[DFT (r2SCAN)] NaRu2Ga2C (P4/mmm): formation enthalpy = -0.09 eV per atom
[DFT (r2SCAN)] Ta4W14Si36C (Pm), no spin: formation enthalpy = -0.24 eV per atom
[hybrid DFT (HSE06)] Ga3AlO6 (P-1): computed energy gap = 4.69 eV [experiment: Al0.5Ga1.5O3 (alloy, monoclinic beta, C2/m): band gap 5.15 eV (film, XPS energy loss onset)]
[r2SCAN+U] MnV2O4 (I4_1/a): mean atomic volume = 11.1 Å³/atom [experiment: MnV2O4 (Fd-3m): volume 11.04 Å³/atom (diffraction)]
[HSE06+D3] CuPtSbS2 (Cmc21): computed minimum vertical gap between the valence and conduction bands = 1.20 eV, computed electronic band gap E_g with SOC included = 0.54 eV, calculated density = 8.09 g/cm^3, E_hull (compound itself excluded from the hull) = -21 meV per atom
[r2SCAN+rVV10] hcp Cd(10-10) (P6_3/mmc): surface energy = 0.78 J m-2 [experiment: Cd (phase not stated): mean surface energy 0.67 J/m² (573 K)]
[r2SCAN+rVV10] BeCdSi2P4 (I-42m): modulus of rigidity (G) = 56 GPa, E-modulus = 140 GPa
[DFT (r2SCAN)] GaAlN2 (P3m1): formation enthalpy = -1.13 eV per atom
[HSE06, as a correction to r2SCAN+rVV10] Hg2BeTe3(100) (Cmc2_1): ionisation energy calculated with HSE06 = 5.27 eV, HSE06 electron affinity of the most stable surface = 4.05 eV
[r2SCAN0] Ca7Ag(O2)8 (P1): computed energy gap = 2.27 eV
[r2SCAN+rVV10] Er2RhGa3 (Cm): compression modulus = 103 GPa
[r2SCAN+rVV10] Li2Co3NbO8 (P4_332): magnetization M = 0.00 μ_B/atom
[DFT (r2SCAN)] Sc5O2 (C2/m): specific surface energy of the easiest face in its most favourable termination = 1.21 J m-2, work function Φ for the most stable facet and termination = 3.14 eV
[DFT (r2SCAN)] Co2Al (P-3m1): formation energy E_f of the most favorable swap defect between two different elements = -0.03 eV
[DFT (r2SCAN)] B2 IrAl (Pm-3m): elongation of the crystal's equilibrium form = 1, flatness of the equilibrium crystal habit = 1, area-averaged γ of the equilibrium crystal shape (ECS) = 1.99 J m-2, formation energy of a 5-nanometer particle = -0.819 eV per atom, sphericity of the Wulff shape = 0.92
[r2SCAN+rVV10] TbSnGe(010) (Cmcm): surface energy = 0.97 J m-2
[DFT (r2SCAN)] Sc5As4Te (Immm), point defect He_i: He binding energy (one added atom) = -2.30 eV, relaxation volume of one He interstitial = 9.6 Å3, change in total cell magnetisation on addition of one helium atom = 0.00 μB
[the study of a defect (r2SCAN, against HSE06's band edges)] BeZnSi2As4 (I-4), point defect Co_Si: mid-gap defect formation energy in the most favourable chemical-potential limit = 1.49 eV, formation energy of the defect on its preferred site (Fermi level at midgap, most favourable chemical potentials) = 1.49 eV
[QSGW with the vertex] ZnSe: vertex-corrected QSGW band gap = 2.90 eV, minimum vertical gap E_g,dir at the vertex-corrected QSGW level = 2.90 eV [experiment: band gap 2.6 eV (cubic), band gap 2.67 eV (300 K, direct)]
[DFT (r2SCAN)] PbLu2O2 (I4/mmm): modulus of rigidity (G) = 33 GPa, E-modulus = 86 GPa
[DFT (r2SCAN)] PaSbO5 (C2/c): calculated density = 7.25 g/cm^3, E_hull (compound itself excluded from the hull) = -70 meV per atom, crystal binding energy relative to isolated atoms = 5.96 eV per atom
[DFT (r2SCAN)] CuBe2GaS4(102) (I-42m): valence band maximum below the vacuum level = 5.31 eV
[DFT (r2SCAN)] Y2Fe2Co15 (R-3m): maximum local magnetic moment = 2.92 μB, magnetisation μ_0M = 1.47 T, magnitude of the spin polarisation of the Fermi-level density of states = 54 %, energy of the lowest non-ferromagnetic order relative to the ferromagnetic state = 137 meV per magnetic atom
[r2SCAN+rVV10] Cd12Zn3SnSe16 (I-43m): magnetization M = 0.00 μ_B/atom
[r2SCAN+rVV10] Zr3Cu4Ge6 (I4/mmm): calculated density = 7.75 g/cm^3, E_hull (compound itself excluded from the hull) = 17 meV per atom, crystal binding energy relative to isolated atoms = 5.00 eV per atom, total DOS at the Fermi energy = 0.23 per eV per atom
[DFT (r2SCAN)] Sr3Pd4In4 (Immm): mean atomic volume = 23.9 Å³/atom
[DD-RSH-CAM with spin-orbit coupling] Al2BiAs (I-42d): computed difference between the lowest direct and fundamental band gaps (E_dir − E_g) in DD-RSH-CAM = 0.00 eV
[DFT (r2SCAN)] Rh5PbSb3 (Cmcm): mean atomic volume = 20.0 Å³/atom
[DFT (r2SCAN)] ScTi2N2 (Immm): mean atomic volume = 12.3 Å³/atom
[DFT (r2SCAN)] MgPd2Ag (Fm-3m): formation enthalpy = -0.43 eV per atom
[DFT (r2SCAN)] In2SeS2 (I4_1md): modulus of rigidity (G) = 12 GPa, E-modulus = 30 GPa
[DFT-LDA] Pd2AuSn2 (P3m1): calculated density = 11.53 g/cm^3, E_hull (compound itself excluded from the hull) = 48 meV per atom, total DOS at the Fermi energy = 0.30 per eV per atom